[r²SCAN shifted to the HSE06 gap] YAcWO6 [P312, #149]: refractive index at 589 nm (E ⊥ c) = 2.09, refractive index at 589 nm for light polarized along c = 2.03
[r²SCAN] Sc2MgZn3 [P4/mmm]: ε′(633 nm) = -5.1, imaginary part of the dielectric function at 633 nm = 19
[r²SCAN] Sc2Sb [I4/mmm, #139]: C11 = 101 GPa, C12 = 42.8 GPa, C13 = 55.7 GPa, C33 = 150 GPa, C44 = 34.2 GPa, C66 = 57.3 GPa
[r²SCAN] Cu6MgOF11 [P1, #1]: net magnetization = 0.3 Bohr magnetons per atom
[r²SCAN] BaZn2In2 [I4/mmm, #139]: unscreened Drude plasma frequency ħω_p = 5.32 eV, smallest principal Drude plasma energy ħω_p = 5.11 eV, lowest volume plasmon energy E_p = 10.60 eV, LSPR quality factor −ε′/ε″ (λ = 633 nm) = 0.08, solar absorptivity of the opaque material = 39 %, daylight transmission at 10 nm thickness = 24 %
[r²SCAN] In3GaN4 [Cm, #8]: modulus of elasticity in shear = 65.1 GPa, tensile modulus = 171 GPa, negative ratio of transverse to axial strain = 0.31, mass density = 6.74 g/cm³, bulk modulus = 150 GPa, A^U = 0.10
[r²SCAN] MgSn [C2/m, #12]: distance between the nearest magnesium and tin atoms = 3.01 Å
[r²SCAN] Sr2TcH6 [Fm-3m, #225]: mean Bader basin volume V_Bader of Sr = 18.6 Å³, mean Bader basin volume V_Bader of Tc = 17.3 Å³, mean Bader basin volume V_Bader of H = 9.9 Å³
[r²SCAN shifted to the HSE06 gap] Rb3NaBe2H8 [P-3m1, #164]: long-wavelength refractive index = 1.64, high-frequency dielectric constant = 2.68, optical constant n at 589 nm = 1.67, zero-frequency electronic birefringence Δn(0) = 0.014, birefringence at a wavelength of 589 nm = 0.015, Abbe coefficient = 31
[HSE06] orthorhombic Na2Fe(PO4)F: highest Fe on-site moment magnitude within atom-centered spheres = 3.45 μB
[r²SCAN] Sc6AgGa5 [Cmmm]: C11 = 162 GPa, C12 = 21.7 GPa, C13 = 74.8 GPa, C22 = 158 GPa, C23 = 73.5 GPa, C33 = 110 GPa
[HSE06] orthorhombic silver chromate: calculated direct gap E_g^dir = 2.55 eV, calculated E_g^SOC = 2.45 eV [experiment: band gap = 1.8 eV (295 K, optical absorption edge)]